DFT results

NbS2 (P-3m1, No. 164), ε_biax = +2% in the (0001) plane / PBE+D3(BJ) / length of lattice vector a: 3.383 Å / c lattice constant: 5.677 Å / crystallographic density D_x: 4.634 g/cm^3 / mean nearest-neighbor separation: 2.478 Å / smallest first-neighbour distance of niobium: 2.478 Å / maximum distance from Nb to its first-shell neighbors: 2.478 Å [measured: NbS2 (P-3m1): a = 3.42, c = 5.938 Å (film, 293 K, synchrotron powder XRD); unstrained NbS2 (phase not stated): density = 4.6 g/cm³]